Computed values

Crystal  Space group  Functional  Volume [Å³ per atom]  observed
Nb<sub>7</sub>LaO<sub>19</sub>  P321  r2SCAN  13  volume = 12.58 Å³/atom (diffraction)